First-principles data

Compound, Symmetry, System, Method, Remark, Result, lab value
Zn₂AsBr, P3m1, -, PET-MAD-S 1.6 (machine-learned potential), -, enthalpy of formation -0.52 eV/atom, -
Co3NiSiGe, Pm, -, r²SCAN, -, mean density of states in a window of roughly ±0.4 eV centred on E_F 0.578 states/eV per atom; spin polarization near the Fermi level -33.30 %; largest atomic spin magnetic moment 1.245 Bohr magnetons, -
V2Sn3S8Se2, P3m1, -, PBE+D3(BJ), -, magnetic moment per atom 0.14 μB/atom, -
σ-Ni2P2O7, P21/c, -, r²SCAN, -, magnetic moment per atom 0.00 μB/atom, -
Al₂SeS, P6̄m2, -, HSE06@PBE, -, theoretical electronic band gap 1.95 eV, -
cubic diamond (C), -, -, vdW-DF2, without LO-TO splitting, highest Γ-point phonon frequency 1248 cm^-1, "highest zone-centre phonon 1332 cm⁻¹ (diamond, single crystal, Raman)"
rock-salt SrS, Fm3̄m, +3% [001] uniaxial strain, PET-MAD-S 1.6 (machine-learned potential), without LO-TO splitting, highest Γ-point phonon frequency 196 cm^-1, unstrained SrS (Fm-3m): zone-centre TO phonon 185 cm⁻¹
Sc₄YB₂N₇, Cm, -, PBE, -, D_calc 3.814 g/cm³; ⟨d_NN⟩ 1.873 angstrom; lattice parameter a 14.34 angstrom; unit cell dimension b 3.015 angstrom; unit cell dimension c 8.321 angstrom; lattice angle β of the conventional cell 109.9 degrees, -
In₄CN₃, Pm3̄m, -, PBE, -, enthalpy of formation 0.50 eV/atom, -
CuCrAsI, R3m, "(0001) biaxial strain, ε = +1%", CHGNet 0.3.0 (machine-learned potential), -, V/N 24.8 Å^3/atom, -
HfZrSe4, -, "sheet, -1.2% uniaxial strain in its plane, at right angles to a shortest lattice vector", PBEsol, -, CBM depth below vacuum 5.18 eV, -
rock-salt CdTe, -, -, rSCAN, -, V/N 28.3 Å^3/atom, CdTe (F-43m): volume 34.01 Å³/atom (diffraction)
MnZnSe₂, P3m1, "(112̄0) biaxial strain, ε = -2.4%", BLYP, -, magnetic moment per atom 1.25 μB/atom, -
HfSnO₄, P4/nbm, -, PBEsol, doubtful, hole conductivity effective mass (directional harmonic mean) 1.714 m_0, -
B2 PdMn, Pm3̄m, "(110) biaxial strain, ε = +3%", LDA, -, magnetic moment per atom 0.00 μB/atom, -
Pd₈Ge₃Si, P6̄m2, -, MACE-MPA-0 (machine-learned potential), -, enthalpy of formation -0.45 eV/atom, -
CuSn3O4, P4mm, -, rev-vdW-DF2, -, "D_calc 5.990 g/cm³; ⟨d_NN⟩ 2.136 angstrom; lattice parameter a 3.844 angstrom; unit cell dimension c 9.075 angstrom; ⟨d_NN⟩ (Cu site, 4-fold coordination) 1.954 angstrom", -
TiSiC₂, P3m1, "(0001) biaxial strain, ε = +3%", PBEsol, doubtful, hole conductivity effective mass (directional harmonic mean) 1.694 m_0, -
IrCoAl₂, P4/mmm, -, PBE, -, V/N 12.7 Å^3/atom, -
CrNbN₂, Imma, -, PBEsol, -, V/N 9.6 Å^3/atom, -
AlB2As3, P-6m2, -, PBE+D3(BJ), -, mean density of states in a window of roughly ±0.4 eV centred on E_F 0.262 states/eV per atom, -
ZnSnCl₆, R3̄, -, r2SCAN+D3(BJ), doubtful, hole conductivity effective mass (directional harmonic mean) 1.148 m_0, -
SnSi₂O₆, C2, -, HSE06+D3(BJ)-ATM, -, theoretical electronic band gap 5.24 eV, -
Ge₂STe, Cm, "(001) biaxial strain, ε = +1%", r²SCAN, -, out-of-plane strain normal to (001) -0.873 %, -
Hf₄TiTa₅Si₆, P3, -, PET-OMAD-S (machine-learned potential), -, incompressibility 166 GPa, -
Cs₂PbGeI₆, Fm3̄m, "(001) biaxial strain, ε = +2%", vdW-DF-cx, -, hole conductivity effective mass (directional harmonic mean) 0.080 m_0, -
La₂ScAlO₆, P4/mmm, -, MACE-MPA-0 (machine-learned potential), -, lowest zone-centre optic mode frequency (negative when imaginary) -94.70 cm^-1, -
MgHfSi₂O₇, C2, -, PBE, without LO-TO splitting, highest Γ-point phonon frequency 1116 cm^-1, -
Al₄PAs₂Sb, Amm2, -, GFN1-xTB (tight binding), -, lowest zone-centre optic mode frequency (negative when imaginary) -47.22 cm^-1, -
HfZrGe₂O₈, Pmmm, -, PBE, -, V/N 11.5 Å^3/atom, -
B2 TiPt, -, -, PBE, -, lattice parameter a 3.178 angstrom; D_calc 12.57 g/cm³; ⟨d_NN⟩ 2.752 angstrom; minimum pair distance r_min around Pt sites 2.752 angstrom, a = 3.192 Å (diffraction)
Ba₂MnVO₆, Pmm2, -, PBEsol, -, V/N 12.1 Å^3/atom, -